DFT results

As measured, unstrained InP (F-43m) has a volume of 25.41 Å³/atom (diffraction). DFT-LDA predicts that InP (biaxially strained by -1.5% in the (001) plane) has a volume of 25 A^3/atom.